DFT results

Compound  Symmetry  Theory  Cell volume per atom [Å³/atom]  experiment
Ra2NiTaO6  Fm-3m  r2SCAN+U  13.8  -
Ti5Rh4Ga  P4/mmm  r²SCAN  14.9  -
Y2RuAu  P4/mmm  r²SCAN  21.3  -
cobalt diselenide  C2/m  r²SCAN  17.2  CoSe2 (Pa-3): volume 16.76 Å³/atom (diffraction)
K2La4Cu4S9  C2/m  r²SCAN  24.0  -
YMgPt4Si2  Amm2  r²SCAN  16.5  -
ScMg4Zr  Pmmm  r²SCAN  22.8  -
La3Pt2CuIn3  P-62m  r²SCAN  23.8  -
LaNi2GaSb  P4/nmm  r²SCAN  18.7  -
RbKIn2O2  Cm  r²SCAN  24.1  -
KEuO2  P63/mmc  r²SCAN  16.9  -
V2MoCr  R-3m  r²SCAN  13.6  -